Simulation summary

Crystal  Space group  Theory  Remark  Result  measured
ordered MgSn0.5Ge0.5As2  I-4, #82  DFT-r2SCAN  -  hole mass (harmonic mean over directions) 0.205 m_e; shear modulus (Hill average) 27.21 GPa; Young's modulus (Hill average) 70.40 GPa; highest zone-centre vibration of the computed cell 299.5 cm⁻¹; energy of mixing from MgGeAs2 and MgSnAs2 in the I-42d structure 3.863 meV/atom; Poisson's ratio (Hill average) 0.294  -
VBiO5  C2/c  rSCAN  doubtful  hole mass (harmonic mean over directions) 3.213 m_e  -
CaPb2SnTe4  P4/mmm, #123  mBEEF  -  hole mass (harmonic mean over directions) 0.123 m_e  -
SrGeF6  Fm-3m, #225  DFT-HSE06  doubtful  hole mass (harmonic mean over directions) 6.545 m_e  -
ordered AgBr0.2I0.8  I4/mmm, #139  mBEEF  -  hole mass (harmonic mean over directions) 0.557 m_e  -
MgPbHg2S4  Cm, #8  DFT-r2SCAN  -  hole mass (harmonic mean over directions) 0.857 m_e  -
SrBaAsCl  R3m, #160  TASK  doubtful  hole mass (harmonic mean over directions) 1.177 m_e  -
Cd3PCl3  Pm, #6  r²SCAN+SOC  -  hole mass (harmonic mean over directions) 0.383 m_e  -
Cs5H4F  C2/m, #12  DFT-PBEsol  doubtful  hole mass (harmonic mean over directions) 1.272 m_e  -
ZrNbO4F  P222_1, #17  DFT-PBEsol  -  hole mass (harmonic mean over directions) 1.884 m_e; shear modulus (Hill average) 66.64 GPa; Young's modulus (Hill average) 174.2 GPa; Poisson's ratio (Hill average) 0.307; longitudinal speed of sound in a polycrystal 7.060 km/s; transverse speed of sound in a polycrystal 3.724 km/s  -
Pb3HgSnS5  R3m, #160  SCAN  -  hole mass (harmonic mean over directions) 0.351 m_e  -
BaPb2O3  Immm  DFT (LDA)  -  hole mass (harmonic mean over directions) 0.333 m_e  -
AuSbO4  I-4, #82  HLE16  doubtful  hole mass (harmonic mean over directions) 3.161 m_e  -
Hf4N4SO  Cmmm, #65  DFT (LDA)  doubtful  hole mass (harmonic mean over directions) 0.600 m_e  -
Mg2SnGeO6  C2/m  DFT-r2SCAN  doubtful  hole mass (harmonic mean over directions) 1.968 m_e  -
KRbRuS2Cl4  I-4m2  DFT (LDA)  -  hole mass (harmonic mean over directions) 3.489 m_e  -
CsRb2I3  P-3m1, #164  DFT (LDA)  -  hole mass (harmonic mean over directions) 0.893 m_e; shear modulus (Hill average) 5.87 GPa; Young's modulus (Hill average) 15.67 GPa; elastic constant C11 23.94 GPa; elastic constant C12 8.81 GPa  -
FrScO2  P6_3/mmc, #194  r²SCAN+D3(BJ)-ATM  -  hole mass (harmonic mean over directions) 0.880 m_e  -
ordered AlAs0.25Sb0.75  P-4m2, #115  WC  -  hole mass (harmonic mean over directions) 0.172 m_e  -
Ca2SnSeS2  C2, #5  DFT-r2SCAN  -  hole mass (harmonic mean over directions) 0.277 m_e; highest zone-centre vibration of the computed cell 238.4 cm⁻¹; energy of mixing from Ca2SnS3 and Ca2SnSe3 in the Immm structure 7.598 meV/atom  -
SnB2TiO6  R-3, #148  DFT-PBEsol  -  hole mass (harmonic mean over directions) 1.039 m_e; shear modulus (Hill average) 52.53 GPa; Young's modulus (Hill average) 137.4 GPa; elastic constant C11 275.1 GPa; elastic constant C12 85.07 GPa  -
Pb3SrTa2O9  P63/m  DFT-r2SCAN  -  hole mass (harmonic mean over directions) 1.044 m_e; highest zone-centre vibration of the computed cell 809.1 cm⁻¹  -
ZnCN2  R-3m, #166  DFT-PBEsol  doubtful  hole mass (harmonic mean over directions) 0.867 m_e  -
KScSSe  P3m1, #156  DFT-r2SCAN  doubtful  hole mass (harmonic mean over directions) 0.523 m_e  -
BaHfN2  I-42d, #122  OFR2  -  hole mass (harmonic mean over directions) 0.821 m_e  -
Sr2TeI2  R-3m  rVV10  -  hole mass (harmonic mean over directions) 0.585 m_e; shear modulus (Hill average) 9.85 GPa; Young's modulus (Hill average) 25.25 GPa; elastic constant C11 37.67 GPa; elastic constant C12 11.35 GPa  -
CoIr3Sb4Se4  R3, #146  DFT-PBEsol  -  hole mass (harmonic mean over directions) 0.387 m_e; shear modulus (Hill average) 85.67 GPa; Young's modulus (Hill average) 213.7 GPa; elastic constant C11 250.6 GPa; elastic constant C12 83.43 GPa  -
Cs2AgBiBr6  Fm-3m, #225  DFT-PBEsol  -  hole mass (harmonic mean over directions) 0.347 m_e; shear modulus (Hill average) 9.59 GPa; Young's modulus (Hill average) 25.72 GPa; elastic constant C11 46.04 GPa; elastic constant C12 17.28 GPa  Young's modulus 22.6 GPa, C11 44.5 GPa (by inelastic x-ray scattering, on a single crystal), C12 17.6 GPa (by inelastic x-ray scattering, on a single crystal)
Zn5S2SeTe2  Cm  AM05  doubtful  hole mass (harmonic mean over directions) 0.240 m_e  -
Sc2PbSnO6  R-3, #148  DFT-PBEsol  doubtful  hole mass (harmonic mean over directions) 6.885 m_e  -
Pb5S3Te2  C2/m  AK13  -  hole mass (harmonic mean over directions) 0.206 m_e  -
RbLaSnBr6  P312, #149  DFT-PBEsol  doubtful  hole mass (harmonic mean over directions) 3.857 m_e  -